With GGA-PBEsol, we obtain for Cu3AgGa2Al2Te8 (C2) a volume of 27.6 Å³ per atom. Calculations on CuIn5Ni2 (Imm2, orthorhombic) (under an applied pressure of 16 GPa) with GGA-PBEsol yield a volume of 16.4 Å³ per atom. Calculations on Pb2S4Si (Ama2, orthorhombic) with r²SCAN yield a volume of 24.9 Å³ per atom. Experimentally, Pb2S4Si (P21/c) has a volume of 24.43 Å³/atom (diffraction). Calculations on Na2PdSe2 (Cmc2_1, orthorhombic) with PET-OMat-S (machine-learned potential) yield a volume of 23.3 Å³ per atom. Calculations on BrCl5Cs2KW (I4mm, tetragonal) with BLYP yield a volume of 33.9 Å³ per atom. With r²SCAN, we obtain for BaAgCrTe3 (P21/m) (no spin) a volume of 28.0 Å³ per atom. With r2SCAN+rVV10, we obtain for C2N2Se2Sn (P-1, triclinic) a volume of 21.0 Å³ per atom. Calculations on BaIrLa2 (R-3m, rhombohedral) ((0001) in-plane biaxial strain of +1%) with PET-OMat-S (machine-learned potential) yield a volume of 41.6 Å³ per atom. Calculations on F2H3NOSSi (P-1, triclinic) (under an applied pressure of 0.5 GPa) with HSE06+D3 yield a volume of 13.2 Å³ per atom. Calculations on Bi2Cs2CuKRb2 (R-3m, rhombohedral) with MACE-MPA-0 (machine-learned potential) yield a volume of 44.5 Å³ per atom. Calculations on SSc2Y (R-3m, rhombohedral) with SCAN yield a volume of 23.9 Å³ per atom. With r²SCAN, we obtain for O4SiSn (P312, trigonal) (P312 configuration, 12% heteroatomic pairs) a volume of 19.4 Å³ per atom.